Computed values

Q: What does DFT (PBEsol) give for ordered Ca3AsCl1.5Br1.5 (space group Pmmm, No. 47) (-3% biaxial strain parallel to (001))?
A: The hole mass (harmonic mean over directions) is 0.335 m_e, the energy relative to the unstrained cell is 19.09 meV/atom and the mean in-plane stress, positive in tension is -3.776 GPa.

Task: estimate the rigid-ion Morse (force field) result for BaAl2SnO6 (space group I-42m, No. 121).
Answer: volume 10.9 Å³ per atom

Q: What does PET-OMat-S (machine-learned potential) give for InGa2BN4 (space group P3m1)?
A: The volume is 11.3 Å³ per atom.

Task: estimate the DFT (PBE) result for TiWSe2 (space group P-3m1, No. 164).
Answer: formation energy -0.27 eV per atom

Q: What does PBE+D3(BJ) give for ordered AlP0.25As0.75 (space group Pmm2, No. 25)?
A: The formation energy is -0.46 eV per atom.

Task: estimate the PET-OMat-S (machine-learned potential) result for Zn4InGaO7 (space group P6_3/mmc, No. 194).
Answer: volume 12.3 Å³ per atom

Task: estimate the DFT (PBEsol) result for LaAs3O8 (space group Cm, No. 8).
Answer: volume 12.6 Å³ per atom

Task: estimate the DFT (PBE) result for Co3Au3Sn2 (space group P-6m2, No. 187) (remark: doubtful: it includes the strain energy of another functional's geometry).
Answer: formation energy 0.24 eV per atom

Q: What does SevenNet-0+D3(BJ) (machine-learned potential) give for Cu2Cd3Sn3O8 (space group C2, No. 5) (remark: doubtful: it relaxed to a cell whose proportions differ from the given one's by over 8%)?
A: The bulk modulus is 59 GPa.

Experiment gives Cd0.5Zn0.5S0.5Se0.5 (wurtzite, P63mc) a band gap of 2.45 eV (film, 300 K, optical transmission).
Q: What does DFT (PBE) give for ordered Cd0.5Zn0.5S0.5Se0.5 (space group P3m1, No. 156) (-1% biaxial strain parallel to (0001))?
A: The computed band gap is 1.08 eV.

Task: estimate the DFT-LDA result for Li3Sb (space group P4/mmm) (remark: without LO-TO splitting).
Answer: highest zone-center phonon 395 cm⁻¹

Q: What does PET-OMat-S (machine-learned potential) give for GeBi2S2Te2 (space group I-4m2)?
A: The lowest optical phonon at the zone centre (negative if imaginary) is -155.8 cm⁻¹.

Q: What does MEAM (force field) give for CoPd (space group P4/mmm, No. 123)?
A: The volume is 12.9 Å³ per atom.

Q: What does PBE0@PBE give for ordered W0.75Mo0.25SeTe (space group Pmm2, No. 25) (+2% [001] uniaxial strain, lateral dimensions fixed) (remark: doubtful: the step to a band edge, which was taken from another method's bands, may not hold here)?
A: The computed band gap is 1.75 eV.

Q: What does r2SCAN meta-GGA give for MoV4C5 (space group R-3m, No. 166) (at a pressure of 8 GPa)?
A: The volume is 9.0 Å³ per atom.

Task: estimate the r2SCAN meta-GGA result for La2TiVO6 (space group P4/mmm) (remark: doubtful: it includes the strain energy of another functional's geometry).
Answer: formation energy -3.42 eV per atom